crystal, space group, case, method, calculated smallest valence-to-conduction band gap at the same k-point [eV], observed
ordered Si0.5Ge0.5, Cm, -, HSE06, 1.618, -
monoclinic AlNbO4, C2/m, -1.5% biaxial strain in the (001) plane, PBE, 3.823, -
Al2In3Sc2N7, R3m, +1% [0001] uniaxial strain, PBEsol, 1.886, -
Sn3HfO6, P4/mmm, -, revTPSS, 1.771, -
orthorhombic ZnSiN2, Pna21, +0.75% uniaxial strain along [100], HSE06@PBE, 5.210, -
GaSc2InN4, I-4m2, -, r²SCAN, 2.041, -
B3PSb2, P3m1, under biaxial strain of -1% in the (0001) plane, PBE+SOC, 1.012, -
lithium strontium aluminum fluoride (LiSrAlF6), P312, -, HSE06@PBE, 9.816, LiSrAlF6 (P-31c): optical gap 10.4 eV (optical absorption edge)
tetragonal lead titanium oxide, -, -, r2SCANh, 3.925, -
sulphur (S), P3121, -, rSCAN, 2.679, -
ordered Sn1.5Ge1.5N4, P-6, under biaxial strain of +2% in the (0001) plane, HSE06@PBE, 1.414, -
ordered PbS0.5Se0.5, P2/m, under biaxial strain of -1% in the (010) plane, r²SCAN, 0.460, "unstrained PbS0.5Se0.5 (alloy, Fm-3m): band gap 0.33 eV (300 K)"